First-principles data

## Y12Ni6Pb (space group Im-3)
r2SCAN results
site magnetic moment (max.): 0.09 μB
magnetization: 0.05 T
magnitude of the spin polarisation P at the Fermi energy: 15 %

## LaCoGe2 (space group Cmcm)
r2SCAN results
site magnetic moment (max.): 1.04 μB
magnetization: 0.00 T
magnitude of the spin polarisation P at the Fermi energy: 0.00 %
energy by which FM order is favored over the best competing order: -33 meV per magnetic atom

## inverse spinel NiFe2O4 (space group P4_122)
r2SCAN+U results
site magnetic moment (max.): 3.94 μB
magnetization: 0.32 T
energy by which FM order is favored over the best competing order: -208 meV per magnetic atom
lab value: NiFe2O4 (Fd-3m): ordered moment 4.73 μB (for Fe, octahedral site, neutron diffraction); NiFe2O4 (spinel, Fd-3m): saturation magnetisation 0.34 T (saturation)

## HfVO4 (space group P2/c)
r2SCAN+U results
site magnetic moment (max.): 0.78 μB
magnetization: 0.00 T
energy by which FM order is favored over the best competing order: -1 meV per magnetic atom

## Co2Ga (space group Cmcm)
r2SCAN results
site magnetic moment (max.): 1.73 μB
magnetization: 0.98 T
magnitude of the spin polarisation P at the Fermi energy: 44 %
energy by which FM order is favored over the best competing order: 8 meV per magnetic atom

## AgWO4 (space group P-1)
r2SCAN+U results
site magnetic moment (max.): 0.41 μB
magnetization: 0.00 T
energy by which FM order is favored over the best competing order: -45 meV per magnetic atom

## Mn2RhPb (space group I-4m2)
PBEsol results
site magnetic moment (max.): 3.36 μB
magnetization: 0.00 T
magnitude of the spin polarisation P at the Fermi energy: 0.00 %
energy by which FM order is favored over the best competing order: -222 meV per magnetic atom

## Mn2GaGe (space group P4/mmm)
r2SCAN results
site magnetic moment (max.): 3.71 μB
magnetization: 0.00 T
magnitude of the spin polarisation P at the Fermi energy: 0.00 %
energy by which FM order is favored over the best competing order: -133 meV per magnetic atom

## Bi2FeO6 (space group C2/c)
r2SCAN results
site magnetic moment (max.): 1.25 μB
magnetization: 0.00 T
energy by which FM order is favored over the best competing order: -15 meV per magnetic atom

## FeAlCrO4 (space group Imma)
r2SCAN results
site magnetic moment (max.): 3.23 μB
magnetization: 0.17 T
energy by which FM order is favored over the best competing order: -52 meV per magnetic atom

## rhombohedral Y2Fe17 (space group R-3m)
r2SCAN results
site magnetic moment (max.): 2.91 μB
magnetization: 1.92 T
magnitude of the spin polarisation P at the Fermi energy: 47 %
energy by which FM order is favored over the best competing order: 151 meV per magnetic atom
lab value: ordered moment 2.23 μB (for Fe, 10 K, neutron powder diffraction), saturation moment per atom 1.737 μB (10 K, neutron powder diffraction)

## NiRh2S4 (space group C2/m)
r2SCAN results
site magnetic moment (max.): 1.20 μB
magnetization: 0.00 T
magnitude of the spin polarisation P at the Fermi energy: 0.00 %
energy by which FM order is favored over the best competing order: -82 meV per magnetic atom

## Fe3Pd4Cu (space group P4/mmm)
r2SCAN results
site magnetic moment (max.): 3.44 μB
magnetization: 1.18 T
magnitude of the spin polarisation P at the Fermi energy: 50 %
energy by which FM order is favored over the best competing order: 49.2 meV per magnetic atom

## TiNi2Rh (space group P4/mmm)
r2SCAN results
site magnetic moment (max.): 0.42 μB
magnetization: 0.17 T
magnitude of the spin polarisation P at the Fermi energy: 58 %
energy by which FM order is favored over the best competing order: 23 meV per magnetic atom

## CoC6O2N6H8 (space group C2/m)
r2SCAN+rVV10 results
remark: the magnetic order is undecided
site magnetic moment (max.): 2.59 μB
magnetization: 0.15 T
energy by which FM order is favored over the best competing order: -1 meV per magnetic atom

## rocksalt MnO (space group Fm-3m)
r2SCAN+U results
site magnetic moment (max.): 4.25 μB
magnetization: 0.00 T
energy by which FM order is favored over the best competing order: -71 meV per magnetic atom
lab value: ordered moment 5 μB (for Mn, neutron diffraction)

## spiroffite (Mn2Te3O8)
r2SCAN+U results
site magnetic moment (max.): 4.17 μB
magnetization: 0.00 T
energy by which FM order is favored over the best competing order: -11 meV per magnetic atom

## Mn2FeGa3 (space group Cmce)
r2SCAN results
site magnetic moment (max.): 3.40 μB
magnetization: 0.00 T
magnitude of the spin polarisation P at the Fermi energy: 0.00 %
energy by which FM order is favored over the best competing order: -79 meV per magnetic atom

## MnPdO4 (space group P2_1/c)
r2SCAN+U results
site magnetic moment (max.): 2.58 μB
magnetization: 0.00 T
energy by which FM order is favored over the best competing order: -9 meV per magnetic atom

## InIrO4 (space group P2/c)
r2SCAN results
site magnetic moment (max.): 0.70 μB
magnetization: 0.00 T
magnitude of the spin polarisation P at the Fermi energy: 0.00 %
energy by which FM order is favored over the best competing order: -17 meV per magnetic atom

## CrFe3 (space group Pm-3m)
OFR2 results
site magnetic moment (max.): 1.83 μB
magnetization: 0.66 T
magnitude of the spin polarisation P at the Fermi energy: 19 %

## Fe7Ge (space group R-3m)
r2SCAN results
site magnetic moment (max.): 2.80 μB
magnetization: 2.20 T
magnitude of the spin polarisation P at the Fermi energy: 17 %
energy by which FM order is favored over the best competing order: 50 meV per magnetic atom

## CaV3O6 (space group C2)
r2SCAN+U results
site magnetic moment (max.): 1.45 μB
magnetization: 0.00 T
energy by which FM order is favored over the best competing order: -39 meV per magnetic atom

## Ni2Ge3O8 (space group P2_1/c)
r2SCAN+U results
site magnetic moment (max.): 1.69 μB
magnetization: 0.00 T
energy by which FM order is favored over the best competing order: -13.5 meV per magnetic atom